First-principles data

Nb-Ru compound NbRu [P4/mmm] / GGA-PBE (remark: without LO-TO splitting) / highest optical phonon frequency at Γ: 145 cm-1
yttrium titanium aluminum carbide (Y₃Ti₃Al₂C₂) [P4mm] / r2SCAN+D3(BJ) / atomic volume: 18.4 A^3/atom
Mn-Co-Ga-Sn compound Mn₃Co₆Ga₂Sn [P3̄m1], -2.4% uniaxial strain along [0001] / GGA-PBEsol / ⟨ε⊥⟩: 0.543 %
Li-Pb-Sn compound Li₂PbSn [P4/mmm], +3% uniaxial strain along [110], other dimensions held / vdW-DF-cx (remark: doubtful) / total energy per atom referenced to zero strain: 3.795 meV atom⁻¹
wurtzite aluminium antimonide [P6₃mc], -1% biaxial strain in the (10-10) plane / GGA-PBE / lowest q = 0 optical phonon frequency ν_opt (minus sign if imaginary): 44.85 cm-1
titanium indium oxide (TiIn₃O₆) [R3] / PBE+U / DOS near EF (about ±0.2 eV): 0.254 states/eV per atom / electron spin polarization in an energy window around EF: 73.41 % / maximum local spin moment: 0.483 Bohr magnetons
LaCuOSe [P4/nmm] / GGA-PBEsol / atomic volume: 17.4 A^3/atom [measured: volume = 18.19 Å³/atom (diffraction)]
BaPbZrHfO₆ [Pmm2], on the lattice of BaPbZrTiO6 / HSEsol / calculated VBM–CBM gap: 4.62 eV
AuCu3-type LuPd₃ / SevenNet-0 (machine-learned potential) / lowest q = 0 optical phonon frequency ν_opt (minus sign if imaginary): 84.98 cm-1
rutile-type nickelous fluoride / GGA-PBEsol / mass density: 4.925 g/cm³ / mean NN distance: 1.981 angstrom / lattice parameter a: 4.630 angstrom / unit cell dimension c: 3.042 angstrom / avg. NN distance at the Ni site (6 neighbors): 1.991 angstrom [measured: density = 4.72 g/cm³ (pycnometry in benzene), a = 4.65, c = 3.083 Å (rutile)]
β-trisilicon tetranitride, +1% biaxial strain in the (0001) plane / GGA-PBE / calculated VBM–CBM gap: 4.41 eV [measured: unstrained Si3N4 (amorphous): band gap = 4.8 eV (photoelectron spectroscopy)]
titanium niobium aluminum carbide (Ti₃Nb₃Al₂C₄) [P3m1], +0.5% biaxial strain in the (0001) plane / PET-OMAD-S (machine-learned potential) / total energy per atom referenced to zero strain: 0.650 meV atom⁻¹ / mean biaxial stress (tension positive): 1.630 GPa
CaSrTi2O6 [Pmm2] / HSE03 / calculated VBM–CBM gap: 3.34 eV
strontium zirconium titanium oxide (Sr₂ZrTiO₆) [P4/mmm] / WC / calculated VBM–CBM gap: 1.83 eV
aluminum hafnium zirconium carbide (Al₄HfZrC₅) [R3m] / AM05 / DOS near EF (about ±0.4 eV): 0.158 states/eV per atom
tungstenite (tungsten(IV) sulfide) [P6₃/mmc], -2.25% uniaxial strain along [11-20] / r2SCAN+D3(BJ) / lowest q = 0 optical phonon frequency ν_opt (minus sign if imaginary): 25.60 cm-1
scandium lutetium oxide (ScLuO₃) [I4/mcm] / GGA-PBE / formation enthalpy: -2.81 eV atom⁻¹
gallium monotelluride, freestanding sheet / PBE0@PBE / E_vac − E_CBM: 3.16 eV
Cd₂Zn₂Se₃Te [Pmm2], +3.6% shear strain between [001] and [010] / revPBE / calculated Eg (direct): 0.497 eV
Pb5Ge3Si2 [Cm] / PET-MAD-S 1.6 (machine-learned potential) / formation enthalpy: 0.28 eV atom⁻¹
corundum V2O3 [R-3c], -3% biaxial strain in the (10-10) plane, other dimensions held / MACE-MPA-0 (machine-learned potential) / total energy per atom referenced to zero strain: 26.22 meV atom⁻¹ / mean biaxial stress (tension positive): -14.28 GPa
beta′-AgZn [Pm3̄m], +1% biaxial strain in the (001) plane / r²SCAN / calculated VBM–CBM gap: 0.00 eV [measured: unstrained AgZn (phase not stated): band gap = 0 eV (metallic, no gap)]
strontium barium hafnium oxide (SrBaHf₂O₆) [P4/mmm] / PBE0@PBE / calculated VBM–CBM gap: 6.10 eV
copper indium aluminum oxide (CuIn₂Al₃O₈) [Cm] / PBE+U / DOS near EF (about ±0.4 eV): 0.053 states/eV per atom